Calculations on CuTaS3 [Pnma, no. 62] (-1.5% uniaxial strain along [001]) with DFT-PBEsol yield a cell volume per atom of 19 Å³/atom. In experiments on unstrained CuTaS3 (Pnma), the volume is 19.80 Å³/atom (diffraction). Calculations on PtPdTe2Se2 [P3m1] (+2% uniaxial strain along [11-20]) with DFT-PBEsol yield a density of states N(E) averaged over approximately EF ± 0.4 eV of 0.378 states/eV per atom, a strain energy of 2.852 meV atom⁻¹ and a uniaxial stress (tension positive) of 2.134 GPa. Calculations on rock-salt ZrN [Fm-3m, no. 225] with rSCAN yield a density of states N(E) averaged over approximately EF ± 0.2 eV of 0.317 states/eV per atom and a mean Fermi velocity ⟨vF⟩ of 10.65 10⁵ m/s. With DFT (r2SCAN), we obtain for an atomically thin sheet of TaSe2 (+1.5% uniaxial strain along a shortest lattice vector) a lowest optical-branch frequency at the BZ center (negative for an imaginary mode) of 133.8 cm⁻¹.